Computed values

formula, space group, functional, remark, magnetic moment [μB/atom], lab value
O3-type sodium chromite, -, DFT (r2SCAN), -, 0.0, -
double perovskite PtNiLa2O6, -, DFT (r2SCAN), -, 0.0, -
Ga2Ni3Zr, "P6/mmm, #191", DFT (r2SCAN), -, 0.0, -
InCa2N, "Cmcm, #63", DFT (r2SCAN), -, 0.0, -
silver metagermanate, "Cmc21, #36", DFT (r2SCAN), -, 0.0, -
CsCrS2O8, "C2/m, #12", r2SCAN+U, the magnetic order is undecided, 0.2, "CsCrS2O8 (P-3): saturation moment per atom = 0.25 μB (powder, 1.8 K, magnetisation against field)"
Ag3SbO4, P4122, hybrid DFT (HSE06), -, 0.0, -
Zn2CaP2, "P-3m1, #164", hybrid DFT (HSE06), -, 0.0, -